According to hybrid DFT (HSE06), a sheet of TiGaCl6 (space group R3) (2 layers) has an ionisation energy of 7.00 eV.
At the MACE-MPA-0 (machine-learned potential) level, a (010)-oriented surface of FeB₄ (space group Pnnm) (10.5 Å thick layer) shows a surface energy σ of 3.07 J m-2.
At the DFT (PBE) level, a (100)-oriented surface of V₂Al₅ (space group P4/mbm) (4.5 Å thick layer) shows a D(E) averaged from about 0.2 eV below to about 0.2 eV above EF of 1.386 states/eV per atom.
At the DFT (PBE) level, a (100)-oriented surface of HfO₂ (space group P4₂/nmc) (5.3 Å thick layer) (remark: doubtful: it includes the strain energy of another functional's geometry) shows a surface energy σ of 1.81 J m-2.
At the DFT (PBEsol) level, Ga on the C site (GaC) in CO₂ (space group P3₁21) (site fraction 1/9) shows an a-axis length of 4.290 angstrom, a unit cell dimension c of 4.655 angstrom, an average distance from the dopant site to its 4 nearest neighbors of 1.804 angstrom and a relative change in volume per atom of 10.43 %.
At the DFT (LDA) level, a neutral H interstitial in In6Al (space group C2/m) (35-atom cell, Al-rich) (remark: doubtful: it includes the strain energy of another functional's geometry) shows a formation energy E_f of 0.53 eV.
At the DFT (PBEsol) level, Mn on the Ru site (MnRu) in ReRuB₄ (space group P6̄m2) (site fraction 1/4) shows a substitutional energy of -0.22 eV.
At the DFT (PBE) level, Li₂GeSe₂S (space group Cc) shows a calculated density of 3.324 g/cc, an avg. NN distance rNN of 2.395 angstrom, an a-axis length of 6.834 angstrom, a b of 12.60 angstrom, a unit cell dimension c of 6.600 angstrom and a conventional-cell β of 103.6 degrees.
According to DFT (PBE), a (110)-oriented surface of zinc-blende ZnSe (9.8 Å thick layer) has a theoretical E_gap of 1.94 eV. When bulk ZnSe (sphalerite, F-43m) is measured, the band gap is 2.58 eV (at Γ).
At the DFT (PBEsol) level, a (001)-oriented surface of Cu2Sb-type Mn₂As (19.0 Å thick layer) (remark: doubtful: it includes the strain energy of another functional's geometry) shows a surface energy σ of 1.37 J m-2.
According to SevenNet-0 (machine-learned potential), O on the N site (ON) (next to 4 Hf and 2 Ti) in HfTi₂N₃ (space group I4/mmm) (site fraction 1/15) has a substitutional energy of -1.38 eV.
At the DFT (r2SCAN) level, the (11-20) surface of CdHgTe2 (space group P3m1) (4.6 Å film) shows an avg. NN distance rNN of 2.753 angstrom, a vertical distance between the film's topmost and bottommost nuclei of 2.805 angstrom and a separation of the closest pair of atoms of 2.746 angstrom.
At the DFT (PBEsol) level, the (110) surface of rock-salt ZrN (space group Fm-3m) (8.1 Å film) (remark: doubtful: it includes the strain energy of another functional's geometry) shows a surface energy σ of 2.90 J m-2.
At the DFT (LDA) level, an atomically thin sheet of YCI (space group C2/m) (2-layer stack) shows a D(E) averaged from about 0.2 eV below to about 0.2 eV above EF of 0.256 states/eV per atom.
At the PBE0@PBE level, an atomically thin sheet of Ga₂TeSe (space group P3̄m1) (2-layer stack) shows a theoretical E_gap of 2.36 eV. Measurements on GaTe0.5Se0.5 (alloy, monoclinic, C2/m) find a band gap of 1.8 eV (nanostructure, photoluminescence).
According to revPBE+D3(BJ), a (10-10) film of LiCl (about 14 Å thick, with Br for the outermost Cl) has an ionisation energy of 6.50 eV.
According to PBE+D3(BJ), an atomically thin sheet of CdSn₅O₆ (space group Pmm2) (layer number N = 1) (remark: doubtful) has a conduction band minimum below the vacuum level of 3.22 eV.
According to PBE+D3(BJ), a neutral Se self-interstitial (Seᵢ) in WMoS₂Se₂ (space group P6̄m2) (24-atom supercell, elemental reference states) has a formation energy E_f of 3.73 eV.
At the CHGNet 0.3.0 (machine-learned potential) level, MgCdO₂ (space group P4/mmm) shows an isotropic shear modulus μ (Hill approximation) of 48.54 GPa, a Hill-averaged Young's modulus of 131.1 GPa, a ΔH_mix relative to CdO (Fm3̄m) and MgO (Fm3̄m) of 144.8 meV/atom, a Poisson's ratio (Hill) of 0.351, a polycrystalline P-wave velocity of 6.010 km s⁻¹ and a speed of sound (shear waves, polycrystal) of 2.882 km s⁻¹.
According to DFT (PBEsol), a neutral Al vacancy (VAl) in Ti₃AlN₄ (space group P3m1) (32-atom supercell) has a D(E) averaged from about 0.4 eV below to about 0.4 eV above EF of 0.427 states/eV per atom.
At the DFT (r2SCAN) level, In₂GaSb₃ (space group Cc) shows an enthalpy of formation of -0.22 eV per atom.
According to PET-MAD-S 1.6 (machine-learned potential), an atomically thin sheet of InGaTeSe has a mean in-plane stiffness (2D Young's modulus) of 52.27 N/m and an E_mix (reference: InGaSe₂ and InGaTe₂ sheets of the same type) of 9.688 meV/atom.
At the DFT (PBEsol) level, Ba₄Mg₂In₂SiGe₃ (space group Fmm2) shows an enthalpy of formation of -0.45 eV per atom.
At the DFT (PBE) level, a (112̄0)-oriented surface of Mg₂SSe (space group P3m1) (6.2 Å thick layer) shows an ionisation energy of 6.00 eV.
At the revPBE+D3 level, Cu substituting for Zn in Mg2ZnS3 (space group Immm) (1 in 5) (remark: doubtful: it includes the strain energy of another functional's geometry) shows a substitutional energy of 2.02 eV.
At the r2SCAN+D3(BJ) level, a (010)-oriented surface of GaAl₂P₂As (space group Imm2) (9.8 Å thick layer) shows an ionisation energy of 5.64 eV.
At the r2SCANh level, a (112̄0)-oriented surface of CdHfO₃ (space group R3c) (8.3 Å thick layer) shows a conduction band minimum below the vacuum level of 3.49 eV.
At the DFT (PBEsol) level, a (112̄0)-oriented surface of ZrTiVN₃ (space group P3m1) (4.6 Å thick layer) shows a surface energy σ of 2.72 J m-2.
According to DFT (r2SCAN), the (010) surface of TiVSi4 (space group P21/m) (5.3 Å film) (remark: doubtful: it includes the strain energy of another functional's geometry) has a surface energy σ of 1.68 J m-2.
According to DFT (PBEsol), a neutral Rh vacancy (VRh) (11-fold site) in Rh₃Si₂ (space group P3̄m1) (30-atom cell, Si-rich growth conditions) has a formation energy E_f of 1.11 eV.
At the vdW-DF level, a neutral Se vacancy (VSe) (site 2 of 4) in InGa₃Se₄ (space group P3m1) (32-atom supercell) shows a theoretical max. energy gap near EF of 0.368 eV and a theoretical gap between the highest occupied and lowest unoccupied levels of 0.298 eV.
According to RPBE, a (110)-oriented surface of zinc-blende CuBr (4.0 Å thick layer) has a conduction band minimum below the vacuum level of 2.50 eV.